Measurements on MgZnO2 (alloy, P63mc) find a band gap of 4.5 eV (film). GW (G0W0 from PBE) gives MgZnO2 (No. 156) (+2% (0001) biaxial strain) a calculated smallest direct gap of 3.344 eV.

DFT-PBE predicts that Ca2Mg4AsBi3 (No. 8) has an electron effective mass of 0.05 electron masses.

LAK gives a sheet of InS a calculated smallest direct gap of 2.462 eV.

Measurements on BiFeO3 (perovskite) find a saturation moment per atom of 0.01 μB (in a saturating field, 5 K, weak ferromagnetism of canted antiferromagnet, epitaxial film, SQUID magnetometry). rev-vdW-DF2 gives super-tetragonal bismuth ferrite (+3% (001) biaxial strain) a magnetic moment of 0.00 μB per atom.

PBE+D3 predicts that orthorhombic magnesium germanium nitride (+2% (100) biaxial strain) has an energy relative to the unstrained cell of 8.082 meV/atom and a mean in-plane stress, positive in tension of 5.216 GPa.

DFT-PBEsol predicts that CuPt (No. 187) (lattice parameters set to NiPt values) has a mean distance to the nearest neighbour of 2.603 Å and a mean distance from the Cu site to its 12 nearest neighbours of 2.644 Å.

Experimentally, PbSe (Fm-3m) has a formation enthalpy of -24.6 kcal/mol (298 K). rVV10 predicts that lead selenide (PbSe) (No. 63) has a formation energy of -0.53 eV per atom.

MACE-MPA-0 (machine-learned potential) gives ScNbNi2 (Pm) a volume of 15.4 Å³ per atom.